Calculated properties

calcite-type CdCO$_{3}$, biaxial ε$_{∥}$ = +3%, (0001) plane
functional: RPBE
calculated band gap: 2.40 eV

monoclinic Cu$_{3}$Ga$_{2}$AlO$_{6}$ [#12]
functional: PBE0
calculated band gap: 3.35 eV

monoclinic Ga$_{4}$Al$_{2}$SbPAs$_{4}$ [#5], biaxial ε$_{∥}$ = +2%, (001) plane
functional: HSE06@PBE
calculated band gap: 1.11 eV

Na2HCl [R-3m]
functional: PBEsol
calculated band gap: 3.88 eV

Hf2CrN3 [C2/m], C2/m order
functional: PBE
calculated band gap: 0.00 eV

monoclinic HfO2 [P21/c]
functional: rSCAN
calculated band gap: 4.59 eV
experiment: band gap = 5.9 eV

paraelectric hexagonal YMnO$_{3}$ [#194]
functional: PBE
calculated band gap: 0.00 eV
experiment: YMnO3 (P63cm): optical gap = 1.35 eV (powder, absorption edge)

tetragonal YGe$_{2}$NbO$_{8}$ [#82], under uniaxial strain of -2% in the [100] direction
functional: PBEsol
calculated band gap: 2.87 eV

Ba2TiRuO6 [P4/mmm], -1.5% biaxial strain in the (001) plane, other dimensions held
functional: TPSS
calculated band gap: 0.00 eV

MgCl2 [P42/mnm], -2% biaxial strain in the (001) plane
functional: HSE06@PBE
calculated band gap: 6.03 eV
experiment: unstrained MgCl2 (R-3m): band gap = 9.2 eV

tetragonal Ni$_{9}$Ga$_{3}$C [#123], biaxial ε$_{∥}$ = +0.75%, (001) plane
functional: PBE
calculated band gap: 0.00 eV

monoclinic MgSnSi$_{2}$O$_{7}$ [#5]
functional: HSE06@PBE
calculated band gap: 5.13 eV

hexagonal K$_{5}$AgSe$_{3}$ [#189]
functional: LDA
calculated band gap: 0.96 eV

CoMo3 [R-3m]
functional: PBE
remark: not the ground state
calculated band gap: 0.00 eV

monoclinic InGaSTe [#6], +2.4% biaxial strain in (001), no Poisson relaxation
functional: AM05
calculated band gap: 0.90 eV

rhombohedral AlBO$_{3}$ [#167], at the lattice parameters of GaBO$_{3}$
functional: PBEsol
calculated band gap: 5.37 eV

zinc-blende SnC
functional: HSEsol
calculated band gap: 1.62 eV

tetragonal Ga$_{2}$PAs [#115], at the lattice parameters of Al$_{2}$PAs
functional: HSE06
calculated band gap: 1.75 eV
experiment: unstrained Ga2PAs (alloy, F-43m): band gap = 2.0 eV (300 K)

trigonal MgZnO$_{2}$ [#156], biaxial ε$_{∥}$ = +1.2%, (0001) plane
functional: GW (G0W0 from PBE)
calculated band gap: 3.32 eV
experiment: MgZnO2 (alloy, P63mc): band gap = 4.5 eV (film)

rhombohedral LiTaO$_{3}$ [#146], ordered R3 structure with 71% unlike-atom pairs
functional: PBE
calculated band gap: 3.33 eV
experiment: LiTaO3 (R3c): band gap = 4.7 eV

Al$_{2}$InGaTeSe$_{3}$, free-standing 2D crystal, strained -2% along both in-plane axes
functional: PBE0@PBE
calculated band gap: 2.99 eV

Ba2ZrPbO6 [P4/mmm], +1.5% uniaxial strain along [001]
functional: PBE0@PBE
calculated band gap: 2.38 eV

tetragonal Ta$_{2}$Si [#140]
functional: LDA
calculated band gap: 0.00 eV
experiment: band gap = 0 eV (metallic, no gap)

HfS$_{2}$, free-standing 2D crystal, strained -1.5% along both in-plane axes
functional: HSE06@PBE
calculated band gap: 2.07 eV